First-principles data

MoNbN₂ [#44]
functional: PBE
remark: doubtful: it includes the strain energy of another functional's geometry
heat of formation: -0.8 eV per atom

Pd [Fm-3m]
functional: r2SCAN
V/N: 15 Å³/atom
lab value: volume 14.75 Å³/atom (diffraction)

ordered InP₀.₅As₀.₅ [#115]
functional: PBE
remark: without LO-TO splitting
highest-frequency Γ mode without LO–TO splitting: 278 1/cm

fluorite-type NiSi₂
functional: GFN1-xTB (tight binding)
lowest Γ-point phonon frequency excluding acoustic modes (imaginary reported as negative): 175.5 1/cm